Simulation summary

formula; space group; theory; average volume per atom [Å³/atom]; measured
monoclinic CsInTe2; C2/c; optB88-vdW; 44; volume = 42.56 Å³/atom (293 K, diffraction)
half-Heusler HfPtSn; -; SCAN; 21; volume = 20.94 Å³/atom (diffraction)